MACE-MPA-0 (machine-learned potential) run on LaAs3O8 (Cm) finished: volume = 13.7 Å³ per atom
DFT-PBE run on CaLa2Sc (P-3m1) finished: volume = 35.0 Å³ per atom
vdW-DF2 run on RuHfSn2O6 (C2/m) finished: volume = 14.1 Å³ per atom
PBE+D3(BJ) run on 1T-TiTe2, +1.2% axial strain in the [1-100] direction finished: volume = 25.3 Å³ per atom [experimental value: unstrained TiTe2 (P-3m1): volume = 26.76 Å³/atom (diffraction)]
MACE-MPA-0 (machine-learned potential) run on HfCo5NiGe6 (Cmm2) finished: volume = 13.4 Å³ per atom
DFT-PBEsol run on In4Cu7Pd (P-3m1), +0.5% axial strain in the [11-20] direction finished: volume = 14.8 Å³ per atom
PBE+D3(BJ) run on W2Se3Te (Imm2), -1% biaxial strain in the (010) plane finished: volume = 20.7 Å³ per atom
DFT-PBEsol run on Cd3ZnS4 (Cmmm) finished: volume = 19.0 Å³ per atom